M'-LuTaO4 (space group P2/c) by r2SCAN → unit cell dimension a 5.055 Å, lattice constant b 5.426 Å, unit-cell edge length c 5.232 Å, D_calc 9.771 g/cm³, avg. NN distance r_NN 1.965 Å, interaxial angle β in the conventional cell 96.04 deg; vs experiment: a = 5.237, b = 5.424, c = 5.058 Å (M'-type fergusonite, P2/a, ceramic, P2/a setting, powder XRD, on the paper's own axes); LuTaO4 (phase not stated): density = 9.75 g/cm³
NaCl-type MgSe, -3% biaxial (001) strain at constant perpendicular cell length by GW (G₀W₀@LDA) → theoretical bandgap 2.75 eV; vs experiment: unstrained MgSe (zinc blende, F-43m): band gap = 4.05 eV (300 K)
Mg2HgZnSe4 (space group P-4m2) by HSE06 → theoretical bandgap 1.99 eV
LaTlSSe (space group P-6m2) by optB88-vdW → atomic volume 31.1 Å^3/atom
CaTl2Te4 (space group Cccm) by PBEsol → N(E) within ~0.4 eV of E_F 0.273 states/eV per atom, VRH shear modulus G 11.89 GPa, Young's modulus E in the Hill approximation 31.29 GPa, Poisson's ratio from the Hill-averaged bulk and shear moduli 0.316, speed of sound (longitudinal, polycrystalline) 2.547 km s⁻¹, polycrystalline shear wave velocity 1.322 km s⁻¹
BiSbSTeSe (space group Cm) by SevenNet-0+D3(BJ) (machine-learned potential) → VRH shear modulus G 13.16 GPa, Young's modulus E in the Hill approximation 35.74 GPa, ω_max(Γ) of the simulation cell 239.4 cm-1, alloy formation enthalpy from the C2/m parent compounds BiSbSTe2 and BiSbSSe2 -4.909 meV atom⁻¹, Poisson's ratio from the Hill-averaged bulk and shear moduli 0.358
AlNbO4 (aluminum niobium oxide) (space group Cmmm), ε_biax = +1% in the (100) plane by HSE06 → maximum distance from Al to its first-shell neighbors 1.978 Å, ε_zz (z normal to the (100) plane) -0.198 %
CuI (space group Cmme) by r2SCAN+D3(BJ) → lowest optical-branch frequency at the BZ center (negative for an imaginary mode) -58.58 cm-1
HfSnO4 (hafnium tin oxide) (space group C2/c) by r2SCAN → mean nearest-neighbour (NN) distance of tin for a coordination number of 6 2.083 Å
PdCoO2 delafossite, ε_biax = +2.4% in the (0001) plane by r2SCAN → ε_zz (z normal to the (0001) plane) -1.097 %
CsI2 (cesium iodide) (space group C2/m), ε_biax = -2% in the (100) plane by r2SCAN → energy difference ΔE with respect to the unstrained lattice 1.906 meV atom⁻¹, mean in-plane normal stress in the tension-positive convention -0.287 GPa
CuAgHgSnS4 (space group I-4), +2.25% biaxial (001) strain at constant perpendicular cell length by PBEsol → lowest optical-branch frequency at the BZ center (negative for an imaginary mode) 38.33 cm-1
intermetallic WAu5 (space group Cmmm) by HSE06 → atomic volume 17.2 Å^3/atom
BaYO2Cl (space group P4mm) by PBEsol → atomic volume 22.4 Å^3/atom
GaAl4P2As3 (space group I-4m2), +1.5% [110] uniaxial strain, lateral dimensions fixed by LDA → energy difference ΔE with respect to the unstrained lattice 1.815 meV atom⁻¹, uniaxial stress (tension positive) 1.810 GPa
BeCu2BrCl3 (space group Cm) by PBEsol → E_f -0.83 eV atom⁻¹
wurtzite InAs, ε_biax = -3% in the (0001) plane by PET-OMAD-S (machine-learned potential) → energy difference ΔE with respect to the unstrained lattice 18.40 meV atom⁻¹, mean in-plane normal stress in the tension-positive convention -3.661 GPa
Cs2LiInCl6 (cesium lithium indium chloride) (space group P-3m1) by PBEsol → lowest optical-branch frequency at the BZ center (negative for an imaginary mode) 32.97 cm-1, average electronic part of the relative permittivity 2.992, n_∞ (orientational average) 1.730, refractive index difference n_e − n_o 0.006
Ga2Al4PNAs4 (space group Cm) by PBEsol (remark: without LO-TO splitting) → highest-frequency Γ mode without LO–TO splitting 607 cm-1
Cu5Ge (copper germanide) (space group R32), ε_biax = +2.4% in the (0001) plane by HSE06 (remark: without LO-TO splitting) → highest-frequency Γ mode without LO–TO splitting 226 cm-1
Mg2SiO4 (space group P-3m1) by HSE06 → theoretical bandgap 6.70 eV; vs experiment: Mg2SiO4 (Pnma): optical gap = 8.4 eV (optical absorption and reflectivity)
SnCdZnO3 (tin cadmium zinc oxide) (space group P-3m1) by LDA (remark: doubtful: it includes the strain energy of another functional's geometry) → E_f -1.27 eV atom⁻¹
intermetallic LaSrMgIn (space group F-43m) by BEEF-vdW → theoretical bandgap 0.00 eV
LiFeF6 (lithium iron fluoride) (space group R-3) by LDA → atomic volume 10.0 Å^3/atom
YIrH6 (space group R-3m) by PBEsol → Debye temperature from elastic constants 436.7 K
SrCoO6Br (space group P312), lattice parameters set to SrCoO6I values by DD-RSH-CAM → theoretical bandgap 5.09 eV
Bi2As2STe5 (space group R3m) by LDA (remark: doubtful: it includes the strain energy of another functional's geometry) → E_f -0.14 eV atom⁻¹
ScYN2 (space group Pmmm) by r2SCAN → E_f -2.06 eV atom⁻¹
BaMnNiSbAs (space group C222_1) by PBEsol (remark: doubtful: the cell and its end members may not have kept one structure) → alloy formation enthalpy from the I-4m2 parent compounds BaMnNiAs2 and BaMnNiSb2 9.732 meV atom⁻¹
IrPdGe4 (space group P4/mmm), on the lattice of IrNiGe4 by HSE06 (remark: without LO-TO splitting) → highest-frequency Γ mode without LO–TO splitting 256 cm-1
Zr3ScIn2Al2 (space group I4mm) by WC (remark: doubtful: it includes the strain energy of another functional's geometry) → alloy formation enthalpy from the P4/mmm parent compounds Zr2InAl and Sc2InAl 8.483 meV atom⁻¹
NaAlSe2 (space group C2), -2.4% uniaxial strain along [010] by r2SCAN → unit cell dimension a 6.023 Å, lattice constant b 13.83 Å, unit-cell edge length c 6.972 Å, D_calc 2.379 g/cm³, avg. NN distance r_NN 2.522 Å, minimum first-shell distance around Al 2.387 Å